DFT results

formula & space group & case & method & remark & result & measured \\
\hline
hexagonal WCrSe$_{4}$ & P-6m2 & Bi$_{Se}$ (next to 3 W), 1 in 16 & rev-vdW-DF2 & doubtful: the moment doesn't fit the electron count, so bands are partly filled on this k-mesh & net spin moment of the cell 0.734 μB; largest spin moment on one atom 0.102 μB & - \\
tetragonal NaLaTi$_{2}$O$_{6}$ & I-42m & Ca$_{Na}$, 1 in 4 & PBEsol+U & doubtful & net spin moment of the cell 0.021 μB; largest spin moment on one atom 0.003 μB & - \\
rhombohedral VWCN & R3m & (11-20) surface plane, 7.5 Å film & MACE-MPA-0 (machine-learned potential) & - & surface energy 2.02 J/m2 & - \\
MgZn4O5 & C2/m & (100) surface, 17.4 Å film & rigid-ion Morse (force field) & - & surface energy 2.73 J/m2 & - \\
orthorhombic Cu$_{2}$NiSn & Ama2 & - & PBE & - & lattice constant a 4.321 Å; lattice constant b 9.433 Å; lattice constant c 5.499 Å; density 9.024 g/cm³; mean distance to the nearest neighbour 2.588 Å; shortest distance between two atoms 2.536 Å & - \\
monoclinic ordered SnS$_{0.4}$Se$_{0.6}$ & C2/m & Sb$_{S}$, 1 in 6 & MACE-MPA-0 (machine-learned potential) & - & substitution energy 1.05 eV & - \\
zincite (ZnO) & - & (10-10) surface plane, 5.6 Å film & HSE06@PBE & - & theoretical smallest direct gap 3.020 eV & bulk ZnO (wurtzite, P63mc): band gap = 3.44 eV (low temperature) \\
hexagonal ordered Ge$_{1.5}$Si$_{1.5}$N$_{4}$ & P-6 & C$_{N}$ (next to 3 Si), 1 in 16 & SCAN & - & net spin moment of the cell 1 μB; largest spin moment on one atom 0.396 μB & - \\
monoclinic ordered Ag$_{2}$Se$_{0.5}$Te$_{0.5}$ & Pc & - & PET-MAD-S 1.6 (machine-learned potential) & doubtful & volume 22.0 Å³/atom & - \\
tetragonal CoNiSi$_{4}$ & P4/mmm & Fe$_{Co}$, 1 in 4 & MACE-MPA-0 (machine-learned potential) & - & substitution energy 0.57 eV & - \\
monoclinic Mo$_{4}$S$_{5}$SeTe$_{2}$ & Cm & two-dimensional crystal, 1 layer & r2SCAN+D3(BJ) & - & theoretical band gap 1.52 eV & - \\
orthorhombic RuGeO$_{4}$ & Cmmm & (010) surface plane, 12.7 Å film & PBEsol & - & work function 6.24 eV & - \\
HfRu & - & (110)-oriented film, about 9 Å thick, with Zr for the outermost Hf & PBE+SOC & - & density of states within about 0.2 eV of the Fermi level 0.716 states/eV per atom & - \\
PdNiSi2 & Pmn21 & (010) surface, 10.7 Å film & PBEsol & - & density of states within about 0.2 eV of the Fermi level 0.328 states/eV per atom & - \\
Ta$_{2}$C & - & (10-10)-oriented film, about 8 Å thick, with V for the outermost Ta & PBEsol & - & magnetic moment 0.31 μB/atom & - \\
rhombohedral SnCdSeTe & R3m & (11-20) surface plane, 8.5 Å film & PBEsol & - & electron affinity 3.92 eV & - \\
monoclinic InGa$_{2}$AlO$_{6}$ & Cm & - & PBEsol & - & formation energy -2.14 eV/atom & - \\
orthorhombic HAlO$_{2}$ & Cmc2$_{1}$ & two-dimensional crystal, 1 layer & PBE+D3(BJ) & - & formation energy -2.25 eV/atom & - \\
trigonal Mg$_{2}$Zn$_{2}$S$_{3}$Se & P3m1 & (11-20) surface plane, 5.9 Å film & WC & - & surface energy 0.60 J/m2 & - \\
hexagonal GaSe & P-6m2 & two-dimensional crystal, 2 layers & HSE06@PBE & - & ionization potential 5.85 eV & GaSe (P-6m2): ionisation energy = 5.4 eV (ultraviolet photoemission in ultrahigh vacuum) \\
HfZrO4 & P-4m2 & - & AM05 & - & theoretical widest gap near the Fermi level 4.252 eV; theoretical gap between filled and empty levels 4.252 eV & - \\
monoclinic ordered Sc$_{0.5}$In$_{0.5}$N & Cm & - & HSE06 & - & theoretical band gap 2.04 eV & - \\
zincblende Si$_{0.5}$Ge$_{0.5}$ & - & (110) surface plane, 5.9 Å film, hydrogen-capped & HSEsol & - & theoretical smallest direct gap 2.146 eV & - \\
trigonal ordered GaTe0.25Se0.25S0.5 & No. 156 & neutral point defect v(Ga) (site 2 of 4), 32-atom simulation cell & PBE+D3(BJ) & - & mean outward shift of the defect site's first shell of neighbours 0.011 Å; largest shift of a host atom 0.398 Å & - \\